First-principles data

PBEsol gives monoclinic Cu1 Ga2 In2 O8 Zn1 (No. 6) an atomic volume of 11.7 Å3/atom.
PET-MAD-S 1.6 (machine-learned potential) predicts that monoclinic calcium palladium tin germanide Ca<sub>2</sub>Pd<sub>2</sub>Sn<sub>3</sub>Ge (No. 8) has an atomic volume of 22.1 Å3/atom.
PET-OMAD-S (machine-learned potential) gives Hf4MoPd3 (P4/mmm) an atomic volume of 17.8 Å3/atom.
PBEsol predicts that tetragonal Ta-Rh-Pt compound Ta<sub>5</sub>RhPt<sub>4</sub> (No. 123) has an atomic volume of 15.8 Å3/atom.
r²SCAN predicts that orthorhombic yttrium indium sulfide Y<sub>3</sub>InS (No. 63) has an atomic volume of 26.4 Å3/atom.
MACE-MPA-0 (machine-learned potential) predicts that rhombohedral Au1 Ba2 I1 O2 (No. 166) has an atomic volume of 29.9 Å3/atom.
PBEsol gives orthorhombic Al2 As4 In3 Sb1 (No. 44) an atomic volume of 27.1 Å3/atom.
Stillinger-Weber (force field) predicts that tetragonal cadmium zinc sulfide Cd<sub>4</sub>ZnS<sub>5</sub> (No. 82) has an atomic volume of 23.8 Å3/atom.
SevenNet-0 (machine-learned potential) gives tetragonal V-Mo compound V<sub>2</sub>Mo (No. 139) an atomic volume of 14.2 Å3/atom.
r²SCAN+SOC predicts that Au6InBi5 (R32) has an atomic volume of 25.2 Å3/atom.
r²SCAN gives hexagonal lanthanum copper silicide La<sub>2</sub>Cu<sub>3</sub>Si (No. 194) an atomic volume of 18.4 Å3/atom.
PBEsol predicts that YGaF6 (Fm-3m) has an atomic volume of 16.6 Å3/atom.
r²SCAN predicts that tetragonal Co-Pt-Rh compound CoPt<sub>2</sub>Rh<sub>12</sub> (No. 87) has an atomic volume of 13.8 Å3/atom.
MEAM (force field) predicts that triclinic Fe-Ni compound Fe<sub>5</sub>Ni (No. 2) has an atomic volume of 11.7 Å3/atom.
SevenNet-0 (machine-learned potential) predicts that monoclinic yttrium hafnium nitride Y<sub>2</sub>Hf<sub>2</sub>N<sub>3</sub> (No. 12) has an atomic volume of 15.3 Å3/atom.
PBEsol gives tetragonal Y-Ru-Sn compound YRuSn<sub>3</sub> (No. 107) an atomic volume of 23.8 Å3/atom.
PBEsol predicts that trigonal Cd1 Se4 Te2 Zn5 (No. 157) has an atomic volume of 25.1 Å3/atom.
MS-PBEl predicts that hexagonal titanium carbide Ti<sub>2</sub>C (No. 189) has an atomic volume of 11.7 Å3/atom.
PBEsol predicts that monoclinic As2 Ga6 N1 P1 Sb2 (No. 6) has an atomic volume of 22.0 Å3/atom.
rMS-RPBEl gives cubic indium tin bismuth antimonide In<sub>4</sub>Sn<sub>4</sub>BiSb<sub>3</sub> (No. 215) an atomic volume of 32.3 Å3/atom.
SevenNet-l3i5 (machine-learned potential) predicts that orthorhombic O4 P1 Sc1 (No. 63) has an atomic volume of 12.2 Å3/atom. Measurements on O4 P1 Sc1 (I41/amd) find a volume of 10.43 Å³/atom (diffraction).
r²SCAN+D3(BJ) predicts that orthorhombic Ge2 Hf1 O8 Sn1 (No. 44) has an atomic volume of 10.8 Å3/atom.
PBEsol gives hexagonal Sc-Pd-Ga compound Sc<sub>2</sub>PdGa<sub>3</sub> (No. 194) an atomic volume of 16.6 Å3/atom.
PBEsol predicts that tetragonal Ti-Ta-Mn compound Ti<sub>2</sub>TaMn<sub>3</sub> (No. 123) has an atomic volume of 13.1 Å3/atom.
PBEsol predicts that monoclinic Pd-Ni compound PdNi<sub>3</sub> (No. 12) has an atomic volume of 11.6 Å3/atom.
r²SCAN gives tetragonal Sr-Mg-Ir compound SrMg<sub>2</sub>Ir<sub>2</sub> (No. 139) an atomic volume of 21.1 Å3/atom.
r²SCAN gives cubic Ti-Zn-Al compound Ti<sub>6</sub>ZnAl (No. 200) an atomic volume of 16.3 Å3/atom.
r²SCAN gives tetragonal cesium fluoride CsF<sub>2</sub> (No. 139) an atomic volume of 21.1 Å3/atom.
r²SCAN predicts that monoclinic calcium oxide CaO<sub>2</sub> (No. 15) has an atomic volume of 12.3 Å3/atom.
MACE-MPA-0 (machine-learned potential) predicts that orthorhombic strontium tin oxide SrSn<sub>2</sub>O<sub>3</sub> (No. 63) has an atomic volume of 19.4 Å3/atom.
r²SCAN predicts that bcc Ag has an atomic volume of 17.4 Å3/atom. As measured, Ag (Fm-3m) has a volume of 17.06 Å³/atom (diffraction).
PET-OMAD-S (machine-learned potential) gives orthorhombic Zr-Ga compound Zr<sub>3</sub>Ga<sub>5</sub> (No. 63) an atomic volume of 17.4 Å3/atom.